First-principles data

Calculations on Zn$_3$CuS$_4$ in P$\bar{4}$3m, cubic with HSE06 yield a volume of 19 Å³ per atom. With HSE12s, we obtain for the (101) face of BaSr$_2$In$_3$ in P4/mmm, tetragonal (t$_{film}$ = 7.7 Å) a DOS within ~0.2 eV of E$_F$ of 0.503 states/eV per atom. With vdW-DF2, we obtain for Lu$_2$Si$_2$O$_7$ in P2$_1$/c, monoclinic (remark: doubtful: it includes the strain energy of another functional's geometry) a formation enthalpy of -3.5 eV atom⁻¹. Calculations on a 2D form of Pt$_3$NiO$_8$ in R$\bar{3}$m, rhombohedral (number of layers: 2) with rVV10 yield an ionization energy of 7.4 eV. Calculations on the (100) face of NaLi$_2$CrO$_4$ in I$\bar{4}$2m, tetragonal (t$_{film}$ = 5.0 Å) with HISS (remark: doubtful: this k-mesh is coarse for a metal) yield a conduction band minimum below the vacuum level of 3.1 eV. Calculations on the (10$\bar{1}$1) face of FeRh$_4$Si$_2$ in R$\bar{3}$m, rhombohedral (t$_{film}$ = 3.5 Å) with vdW-DF-C09 (remark: doubtful) yield a spin polarization around the Fermi energy of -31.88 %. With r²SCAN, we obtain for the (110) face of Ir$_3$ZnGa$_2$ in P4/mmm, tetragonal (t$_{film}$ = 6.4 Å) a mean NN distance of 2.554 Å, a height difference between the highest and lowest nuclei in the film of 4.541 Å and a closest atom–atom distance of 2.498 Å. With LDA, we obtain for the point defect $\mathrm{C_{S}}$ (site 2 of 3) in Ag$_3$PS$_4$ in Pmn2$_1$, orthorhombic (substituted fraction x = 1/16) a calculated largest spacing between adjacent energy levels near the Fermi level of 0.588 eV and a calculated E$_{LUMO}$ − E$_{HOMO}$ of 0.060 eV. In the lab, undoped Ag3PS4 (Pmn21) shows a band gap of 2.43 eV (powder, diffuse reflectance). With LDA (VWN), we obtain for the (100) face of Ca$_2$Pd$_2$Bi in P4/mbm, tetragonal (t$_{film}$ = 11.6 Å) (remark: doubtful: it includes the strain energy of another functional's geometry) a specific surface energy of 1.0 J/m^2. Calculations on the point defect $\mathrm{v_{Al}}^{×}$ (next to 6 Al and 6 Cu) in NiCu$_2$Al$_2$ in R3m, rhombohedral (35-atom cell, μ$_i$ = μ$_i$(pure element)) with PBEsol yield a ΔE$_f$ of 0.8 eV. Calculations on rocksalt HfN in Fm$\bar{3}$m, cubic with PBEsol yield a DOS within ~0.4 eV of E$_F$ of 0.294 states/eV per atom. With r²SCAN, we obtain for Mg$_2$PbGe$_3$Sn$_2$Se$_8$ in C2/m, monoclinic a volume of 24 Å³ per atom. Calculations on the point defect $\mathrm{Rh_{V}}^{×}$ in Mg$_2$VRh$_5$B$_2$ in P4/mbm, tetragonal (supercell of 40 atoms) with PBEsol yield a DOS within ~0.4 eV of E$_F$ of 0.425 states/eV per atom, a spin polarization around the Fermi energy of 5.60 %, a cell spin magnetic moment of 0.649 Bohr magnetons and a largest local spin magnetic moment μ$_{spin}$ of 0.330 Bohr magnetons. Calculations on Hf$_2$ZrFe$_6$Al$_3$ in Immm, orthorhombic with optB88-vdW yield a magnetic moment per atom of 0.2 μB per atom. With M06, we obtain for Zn$_3$Hg$_3$Se$_4$Te$_2$ in Cm, monoclinic a calculated bandgap energy of 1.2 eV. With HSEsol, we obtain for the (100) face of MgLaCu$_2$Al in I$\bar{4}$m2, tetragonal (t$_{film}$ = 6.2 Å) a calculated bandgap energy of 0.0 eV. Calculations on NbRuP in Pnma, orthorhombic with r2SCAN+D3(BJ)-ATM yield a volume of 14 Å³ per atom. Calculations on the (11$\bar{2}$0) face of MgHgZn$_2$S$_4$ in R3m, rhombohedral (t$_{film}$ = 7.8 Å) with r2SCAN+SOC (remark: doubtful: it includes the strain energy of another functional's geometry) yield a specific surface energy of 0.4 J/m^2. Calculations on the point defect $\mathrm{O_{F}}$ (site 3 of 3) in Ruddlesden-Popper K$_3$Ni$_2$F$_7$ (substituted fraction x = 1/14) with r²SCAN (remark: not the ground state) yield a substitutional energy of 3.2 eV. Calculations on the point defect $\mathrm{Be_{Cu}}$ (site 2 of 2) in Cu$_3$SbS$_4$ in Pmn2$_1$, orthorhombic (substituted fraction x = 1/12) with PBEsol yield a DOS within ~0.4 eV of E$_F$ of 0.399 states/eV per atom. Calculations on CaAu$_4$Al$_8$Si in P4mm, tetragonal with AM05 yield a DOS within ~0.4 eV of E$_F$ of 0.277 states/eV per atom. With r²SCAN, we obtain for Nb$_2$PtAl$_3$ in P6$_3$/mmc, hexagonal a DOS within ~0.4 eV of E$_F$ of 0.376 states/eV per atom. With SCAN+rVV10, we obtain for AgZnPO4 in I-4 an electron effective mass m* of 0.43 m_0. With PBEsol+DMFT, we obtain for a slab model of the (0001) surface of MnAu$_3$ (roughly 9 Å in thickness, outermost Au sites occupied by Cu) a largest local d moment surviving at long times in the paramagnet of 3.946 Bohr magnetons and a max. instantaneous d moment of 4.003 Bohr magnetons.